## NaLiNb₂O₆ (space group No. 146)
PBE+rVV10L results
computed largest energy gap near the Fermi level: 3.260 eV
computed E_LUMO − E_HOMO: 3.260 eV

## ordered Mg₀.₇₅Zn₀.₂₅O (space group No. 8), point defect Al_{Mg} (site 1 of 3), 8.33% Al-doped, under -1.5% (112̄0) epitaxial strain
DFT-PBE results
computed largest energy gap near the Fermi level: 1.903 eV
computed E_LUMO − E_HOMO: 0.000 eV

## calcium orthogermanate (space group No. 14), point defect V_{O}× (site 4 of 4), 28-site supercell
hybrid DFT (HSE06) results
computed largest energy gap near the Fermi level: 4.228 eV
computed E_LUMO − E_HOMO: 4.228 eV

## YScTa₂O₈ (space group No. 3), point defect F_{O} (next to 2 Ta and 1 Y), 12.5% F substitution
hybrid DFT (HSE06) results
computed largest energy gap near the Fermi level: 3.622 eV
computed E_LUMO − E_HOMO: 1.000 eV
net spin magnetisation per cell: 1 Bohr magnetons
maximum site-projected spin moment: 0.332 Bohr magnetons

## Ca₆O₄SeS (space group No. 164), point defect V_{O}× (site 2 of 2), 36-site supercell
hybrid DFT (HSE06) results
computed largest energy gap near the Fermi level: 1.455 eV
computed E_LUMO − E_HOMO: 1.455 eV

## SnSb₂Te₄, 2D sheet, at an in-plane biaxial strain of +1%
hybrid DFT (HSE06) results
computed largest energy gap near the Fermi level: 0.774 eV
computed E_LUMO − E_HOMO: 0.774 eV

## ScAlB2N4 (space group Pm)
B3LYP results
computed largest energy gap near the Fermi level: 3.807 eV
computed E_LUMO − E_HOMO: 3.807 eV

## rocksalt strontium telluride, point defect As_{Te}, sublattice concentration 1/16
B3LYP results
computed largest energy gap near the Fermi level: 1.860 eV
computed E_LUMO − E_HOMO: 0.802 eV
net spin magnetisation per cell: 1 Bohr magnetons
maximum site-projected spin moment: 0.269 Bohr magnetons
measured: undoped SrTe (Fm-3m): smallest direct gap 3.6 eV (optical spectroscopy)

## ReSTe (space group No. 119)
PBEsol0 results
computed largest energy gap near the Fermi level: 1.253 eV
computed E_LUMO − E_HOMO: 1.253 eV

## ordered SnS₁.₅Se₀.₅ (space group No. 156), point defect Ge_{Sn} (next to 3 S and 3 Se), sublattice concentration 1/8
HSE06@PBE results
computed largest energy gap near the Fermi level: 1.019 eV
computed E_LUMO − E_HOMO: 1.019 eV

## MgZn₂O₃ (space group No. 36), point defect Zn_{Mg}×, 24-site supercell
HSE06@PBE results
computed largest energy gap near the Fermi level: 3.099 eV
computed E_LUMO − E_HOMO: 3.099 eV
measured: MgZn2O3 (alloy, P63mc): band gap 3.99 eV (film, optical transmission)

## ordered Mg₀.₂₅Zn₀.₇₅O (space group No. 156), point defect Znᵢ×, 32-site supercell
DFT (r2SCAN) results
computed largest energy gap near the Fermi level: 0.826 eV
computed E_LUMO − E_HOMO: 0.550 eV
measured: Mg0.25Zn0.75O (alloy, P63mc): band gap 3.83 eV (film, optical absorption)

## cadmium chloride (space group No. 166), point defect V_{Cl}×, 48-site supercell
hybrid DFT (HSE06) results
computed largest energy gap near the Fermi level: 2.917 eV
computed E_LUMO − E_HOMO: 1.035 eV
net spin magnetisation per cell: 1 Bohr magnetons
maximum site-projected spin moment: 0.071 Bohr magnetons
measured: undoped CdCl2 (R-3m): band gap 6.4 eV (single crystal, near-normal-incidence reflectance)

## ordered ZnS₀.₅Se₀.₅ (space group No. 160), point defect V_{S}×, 28-site supercell
PBE0@PBE results
computed largest energy gap near the Fermi level: 3.392 eV
computed E_LUMO − E_HOMO: 3.392 eV

## LuScTa₂O₈ (space group No. 3), point defect Ir_{Ta} (site 1 of 2), sublattice concentration 1/4
hybrid DFT (HSE06) results
computed largest energy gap near the Fermi level: 2.201 eV
computed E_LUMO − E_HOMO: 1.429 eV
net spin magnetisation per cell: 2 Bohr magnetons
maximum site-projected spin moment: 1.192 Bohr magnetons

## ZrSi₅C₆ (space group No. 146), point defect Zr_{Si}× (site 3 of 3), 24-site supercell
HSE06@PBE results
computed largest energy gap near the Fermi level: 1.972 eV
computed E_LUMO − E_HOMO: 1.972 eV